crystal; space group; case; measured; method; result
trigonal YAlN2 (yttrium aluminum nitride); P3m1, trigonal; at p = 1.5 GPa; -; DFT (PBEsol); "lattice constant a 3.446 Å; lattice constant c 5.421 Å; density 4.287 g/cm³; mean distance to the nearest neighbour 1.971 Å; shortest distance from N to its first shell of neighbours 1.853 Å; longest distance from N to its first shell of neighbours 2.047 Å"
L12 YIn3; -; at p = 4 GPa; YIn3 (Pm-3m) at ambient pressure: a = 4.6 Å (diffraction); DFT (PBEsol); "lattice constant a 4.483 Å; density 7.989 g/cm³; mean distance to the nearest neighbour 3.170 Å; shortest distance from In to its first shell of neighbours 3.170 Å; longest distance from In to its first shell of neighbours 3.170 Å; change in volume -5.347 %"